{"compound": "KO4Br", "space_group": "I41/a", "method": "SevenNet-l3i5 (machine-learned potential)", "shear modulus (Hill average) [GPa]": 8.05, "Young's modulus (Hill average) [GPa]": 20.70, "elastic constant C11 [GPa]": 29.51, "elastic constant C12 [GPa]": 12.96, "elastic constant C13 [GPa]": 10.40, "elastic constant C33 [GPa]": 21.13}
{"compound": "SnSi2S5O", "space_group": "P1", "method": "MACE-MPA-0 (machine-learned potential)", "shear modulus (Hill average) [GPa]": 15.94, "Young's modulus (Hill average) [GPa]": 40.41, "highest zone-centre vibration of the computed cell [cm⁻¹]": 881.2, "energy of mixing from SnSi2O6 and SnSi2S6 in the C2 structure [meV/atom]": 18.34, "Poisson's ratio (Hill average)": 0.268, "longitudinal speed of sound in a polycrystal [km/s]": 4.245}
{"compound": "ordered In0.75Ga0.25Se", "space_group": "Pm", "method": "PBE+D3(BJ)", "shear modulus (Hill average) [GPa]": 15.96, "Young's modulus (Hill average) [GPa]": 40.24, "highest zone-centre vibration of the computed cell [cm⁻¹]": 253.6, "energy of mixing from InSe and GaSe in the R3m structure [meV/atom]": 12.64}
{"compound": "ordered Sn0.5Si0.5O2", "space_group": "Cmmm", "method": "MACE-MPA-0 (machine-learned potential)", "shear modulus (Hill average) [GPa]": 129.7, "Young's modulus (Hill average) [GPa]": 326.8}
{"compound": "ordered In0.5Al0.5P0.5As0.5", "space_group": "Pmm2", "method": "PET-OMAD-S+D3(BJ) (machine-learned potential)", "shear modulus (Hill average) [GPa]": 31.13, "Young's modulus (Hill average) [GPa]": 81.59, "Poisson's ratio (Hill average)": 0.311, "longitudinal speed of sound in a polycrystal [km/s]": 5.074, "transverse speed of sound in a polycrystal [km/s]": 2.659, "elastic Debye temperature [K]": 309.8}
{"compound": "ZrTaW2Si8", "space_group": "C222", "method": "PET-MAD-S 1.6 (machine-learned potential)", "shear modulus (Hill average) [GPa]": 126.7, "Young's modulus (Hill average) [GPa]": 303.2, "highest zone-centre vibration of the computed cell [cm⁻¹]": 431.2, "energy of mixing from ZrWSi4 and TaWSi4 in the F222 structure [meV/atom]": 1.560}
{"compound": "ordered Si0.25Ge0.75C", "space_group": "P-43m", "method": "GGA-PBEsol", "shear modulus (Hill average) [GPa]": 159.5, "Young's modulus (Hill average) [GPa]": 376.0, "highest zone-centre vibration of the computed cell [cm⁻¹]": 775.8, "energy of mixing from SiC and GeC in the F-43m structure [meV/atom]": 4.720, "Poisson's ratio (Hill average)": 0.178, "Vickers hardness (empirical estimate) [GPa]": 24.09}
{"compound": "Rh3Ni2 intermetallic", "space_group": "C2/m", "method": "MACE-MPA-0 (machine-learned potential)", "shear modulus (Hill average) [GPa]": 107.0, "Young's modulus (Hill average) [GPa]": 279.2}
{"compound": "Mg2Zn2H5F3", "space_group": "Cm", "method": "PET-MAD-S 1.6 (machine-learned potential)", "shear modulus (Hill average) [GPa]": 26.84, "Young's modulus (Hill average) [GPa]": 71.74, "highest zone-centre vibration of the computed cell [cm⁻¹]": 1579, "Poisson's ratio (Hill average)": 0.336, "longitudinal speed of sound in a polycrystal [km/s]": 5.720, "transverse speed of sound in a polycrystal [km/s]": 2.841}
{"compound": "In2PN", "space_group": "P-4m2", "method": "GGA-PBE", "shear modulus (Hill average) [GPa]": 35.79, "Young's modulus (Hill average) [GPa]": 93.64, "energy of mixing from InP and InN in the F-43m structure [meV/atom]": 143.2, "Poisson's ratio (Hill average)": 0.308, "longitudinal speed of sound in a polycrystal [km/s]": 4.856, "transverse speed of sound in a polycrystal [km/s]": 2.557}
{"compound": "CuAu-ordered In0.5Ga0.5P", "space_group": "P-4m2", "method": "GFN1-xTB (tight binding)", "shear modulus (Hill average) [GPa]": 32.53, "Young's modulus (Hill average) [GPa]": 84.89, "energy of mixing from InP and GaP in the F-43m structure [meV/atom]": -126, "Poisson's ratio (Hill average)": 0.305, "longitudinal speed of sound in a polycrystal [km/s]": 5.223, "transverse speed of sound in a polycrystal [km/s]": 2.766}
{"compound": "Co", "space_group": "Fm-3m", "measured": "Young's modulus = 199.7 GPa (β (fcc), 298 K), C11 = 225 GPa (298 K), C12 = 160 GPa (298 K), C44 = 92 GPa (298 K), Poisson's ratio = 0.337 (β (fcc), 298 K); Co (P63/mmc): shear modulus = 75 GPa", "method": "EAM (force field)", "shear modulus (Hill average) [GPa]": 59.92, "Young's modulus (Hill average) [GPa]": 161.4, "elastic constant C11 [GPa]": 213.5, "elastic constant C12 [GPa]": 157.4, "elastic constant C44 [GPa]": 99.08, "Poisson's ratio (Hill average)": 0.347}
{"compound": "CoAuSi2 (cobalt gold silicide)", "space_group": "Pmc21", "method": "PET-OMat-S (machine-learned potential)", "shear modulus (Hill average) [GPa]": 50.22, "Young's modulus (Hill average) [GPa]": 134.3}
{"compound": "Cu3Au-type PtCu3", "method": "EAM (force field)", "shear modulus (Hill average) [GPa]": 51.69, "Young's modulus (Hill average) [GPa]": 140.2, "elastic constant C11 [GPa]": 196.3, "elastic constant C12 [GPa]": 146.4, "elastic constant C44 [GPa]": 83.77}
{"compound": "Pb3SiGe2Sn2", "space_group": "Fmm2", "method": "PET-OMAD-S (machine-learned potential)", "shear modulus (Hill average) [GPa]": 17.48, "Young's modulus (Hill average) [GPa]": 45.99, "highest zone-centre vibration of the computed cell [cm⁻¹]": 302.9, "energy of mixing from Si2GeSn and Pb2GeSn in the Pmm2 structure [meV/atom]": 43.47}
{"compound": "Nb6C2N", "space_group": "P312", "method": "PET-MAD-S 1.6 (machine-learned potential)", "shear modulus (Hill average) [GPa]": 68.95, "Young's modulus (Hill average) [GPa]": 186.7, "highest zone-centre vibration of the computed cell [cm⁻¹]": 584.3, "energy of mixing from Nb2N and Nb2C in the P-31m structure [meV/atom]": -0.728, "Poisson's ratio (Hill average)": 0.354, "longitudinal speed of sound in a polycrystal [km/s]": 6.221}
{"compound": "LaFePtSi2", "space_group": "I-4m2", "method": "MACE-MPA-0 (machine-learned potential)", "shear modulus (Hill average) [GPa]": 68.48, "Young's modulus (Hill average) [GPa]": 170.8, "elastic constant C11 [GPa]": 216.5, "elastic constant C12 [GPa]": 58.62, "elastic constant C13 [GPa]": 80.01, "elastic constant C33 [GPa]": 149.4}
{"compound": "LaEuP2O8", "space_group": "I-4m2", "method": "PET-OMat-S (machine-learned potential)", "shear modulus (Hill average) [GPa]": 40.81, "Young's modulus (Hill average) [GPa]": 108.2, "elastic constant C11 [GPa]": 184.1, "elastic constant C12 [GPa]": 21.57, "elastic constant C13 [GPa]": 72.66, "elastic constant C33 [GPa]": 275.9}
{"compound": "Ta2AsP", "space_group": "Imm2", "method": "PET-MAD-S 1.6 (machine-learned potential)", "shear modulus (Hill average) [GPa]": 105.1, "Young's modulus (Hill average) [GPa]": 261.8}
{"compound": "ordered HgSe0.5S0.5", "space_group": "P-4m2", "method": "Stillinger-Weber (force field)", "shear modulus (Hill average) [GPa]": 21.27, "Young's modulus (Hill average) [GPa]": 56.99, "energy of mixing from HgSe and HgS in the F-43m structure [meV/atom]": 3.658, "Poisson's ratio (Hill average)": 0.340, "longitudinal speed of sound in a polycrystal [km/s]": 3.311, "transverse speed of sound in a polycrystal [km/s]": 1.631}
{"compound": "CoCu2 intermetallic", "space_group": "C2/m", "method": "PET-OMat-S (machine-learned potential)", "shear modulus (Hill average) [GPa]": 62.09, "Young's modulus (Hill average) [GPa]": 164.5, "Poisson's ratio (Hill average)": 0.325, "longitudinal speed of sound in a polycrystal [km/s]": 5.167, "transverse speed of sound in a polycrystal [km/s]": 2.632, "elastic Debye temperature [K]": 389.1}
{"compound": "CoPdNi6Ge4Si4", "space_group": "Cm", "method": "PET-OMat-S (machine-learned potential)", "shear modulus (Hill average) [GPa]": 58.86, "Young's modulus (Hill average) [GPa]": 156.0, "highest zone-centre vibration of the computed cell [cm⁻¹]": 390.5, "energy of mixing from PdNi3Ge2Si2 and CoNi3Ge2Si2 in the Pm structure [meV/atom]": 3.165, "Poisson's ratio (Hill average)": 0.325, "longitudinal speed of sound in a polycrystal [km/s]": 5.606}
{"compound": "HfNbGe2O8", "space_group": "P422", "method": "MACE-MPA-0 (machine-learned potential)", "shear modulus (Hill average) [GPa]": 75.99, "Young's modulus (Hill average) [GPa]": 204.4, "elastic constant C11 [GPa]": 314.4, "elastic constant C12 [GPa]": 214.2, "elastic constant C13 [GPa]": 124.7, "elastic constant C33 [GPa]": 419.9}
{"compound": "ordered RuNiSn0.5Ge0.5Si", "space_group": "Pm", "method": "GGA-PBE", "shear modulus (Hill average) [GPa]": 75.96, "Young's modulus (Hill average) [GPa]": 196.1, "highest zone-centre vibration of the computed cell [cm⁻¹]": 432.8}
{"compound": "Ga2AsBr", "space_group": "Pmn21", "method": "MACE-MPA-0 (machine-learned potential)", "remark": "doubtful: it relaxed to a cell whose proportions differ from the given one's by over 8%", "shear modulus (Hill average) [GPa]": 10.51, "Young's modulus (Hill average) [GPa]": 27.12, "highest zone-centre vibration of the computed cell [cm⁻¹]": 234.3, "Poisson's ratio (Hill average)": 0.290, "longitudinal speed of sound in a polycrystal [km/s]": 2.989, "transverse speed of sound in a polycrystal [km/s]": 1.626}
{"compound": "NaLiTaNbO6", "space_group": "R3", "method": "GGA-PBEsol", "shear modulus (Hill average) [GPa]": 38.22, "Young's modulus (Hill average) [GPa]": 99.55, "elastic constant C11 [GPa]": 211.6, "elastic constant C12 [GPa]": 112.7, "elastic constant C13 [GPa]": 23.75, "elastic constant C33 [GPa]": 102.4}
{"compound": "MnFe2", "space_group": "P-3m1", "method": "MEAM (force field)", "shear modulus (Hill average) [GPa]": 77.25, "Young's modulus (Hill average) [GPa]": 197.2, "elastic constant C11 [GPa]": 259.5, "elastic constant C12 [GPa]": 79.30, "elastic constant C13 [GPa]": 83.78, "elastic constant C33 [GPa]": 318.8}
{"compound": "ordered In0.75Ga0.25P0.25Sb0.75", "space_group": "Cm", "method": "MACE-MPA-0 (machine-learned potential)", "shear modulus (Hill average) [GPa]": 19.39, "Young's modulus (Hill average) [GPa]": 50.75, "highest zone-centre vibration of the computed cell [cm⁻¹]": 290.1, "energy of mixing from In4PSb3 and Ga4PSb3 in the Cm structure [meV/atom]": 25.60}
{"compound": "ordered Zn0.75Cd0.25S", "space_group": "P-43m", "method": "PET-OMAD-S+D3(BJ) (machine-learned potential)", "shear modulus (Hill average) [GPa]": 27.75, "Young's modulus (Hill average) [GPa]": 74.30, "energy of mixing from ZnS and CdS in the F-43m structure [meV/atom]": 13.56, "Poisson's ratio (Hill average)": 0.339, "longitudinal speed of sound in a polycrystal [km/s]": 5.002, "transverse speed of sound in a polycrystal [km/s]": 2.470}
{"compound": "ordered FeNiTlTe0.5S1.5", "space_group": "C2", "method": "PET-OMat-S (machine-learned potential)", "remark": "not the ground state", "shear modulus (Hill average) [GPa]": 11.77, "Young's modulus (Hill average) [GPa]": 32.34, "highest zone-centre vibration of the computed cell [cm⁻¹]": 333.0, "energy of mixing from FeNiTlS2 and FeNiTlTe2 in the I-4m2 structure [meV/atom]": 2.340}
{"compound": "Pb3SiGe2C6", "space_group": "P31m", "method": "PET-MAD-S 1.6+D3(BJ) (machine-learned potential)", "shear modulus (Hill average) [GPa]": 82.34, "Young's modulus (Hill average) [GPa]": 202.6, "highest zone-centre vibration of the computed cell [cm⁻¹]": 778.8, "energy of mixing from PbSiC2 and PbGeC2 in the P3m1 structure [meV/atom]": -4.263}
{"compound": "ordered Sc0.6In0.4N", "space_group": "C2/m", "method": "PET-OMat-S+D3(BJ) (machine-learned potential)", "shear modulus (Hill average) [GPa]": 119.6, "Young's modulus (Hill average) [GPa]": 295.6}